Computed values

Na3Fe3NiO8 (R-3m) (+0.8% biaxial strain in the (0001) plane) was studied in GGA-PBEsol (remark: doubtful), where its lattice constant a equals 5.740 Å, its lattice constant c equals 15.82 Å, its density equals 4.670 g/cm³, its mean distance to the nearest neighbour equals 1.999 Å, its shortest distance from Fe to its first shell of neighbours equals 1.911 Å and its longest distance from Fe to its first shell of neighbours equals 1.941 Å.

ordered W0.75Mo0.25Se2 (Pmm2, orthorhombic) (+1.6% uniaxial strain along [100]) was studied in SCAN (remark: doubtful), where its electron effective mass equals 0.75 electron masses.

willemite-II silicon nitride was studied in HSE06@PBE, where its theoretical band gap equals 5.54 eV. As measured, Si3N4 (amorphous) has a band gap of 5.0 eV (298 K).

the zirconium tungsten nitride Zr2W3N5 (R-3m, rhombohedral) (at 20 GPa) was studied in GGA-PBEsol, where its density of states within about 0.2 eV of the Fermi level equals 0.405 states/eV per atom.

Within MACE-MPA-0 (machine-learned potential), bismuth scandate (R3m, rhombohedral) is found to have a volume of 15.3 Å³ per atom. Experimentally, BiScO3 (C2) has a volume of 13.73 Å³/atom (diffraction).

the molybdenum rhenium telluride MoReTe4 (P-3m1, trigonal) was studied in PBE+D3(BJ), where its formation energy equals -0.04 eV per atom.

Within GGA-PBEsol, MgCr2O4 (Fd-3m) (on the lattice of MgTi2O4) is found to have a magnetic moment of 0.86 μB per atom.

Within rVV10, the thallium iron oxide TlFeO3 (R-3c, rhombohedral) (spins alternating (0001) planes) is found to have a theoretical band gap of 0.00 eV.